Benchmark for berlinite-type BPO4

Volume: expt.: 9.48 Å³/atom (diffraction) | calculated: GGA-PBE 10.01 Å³/atom
Density: expt.: 3.069 g/cm³ (quartz type, X-ray density) | calculated: GGA-PBE 2.93 g/cm³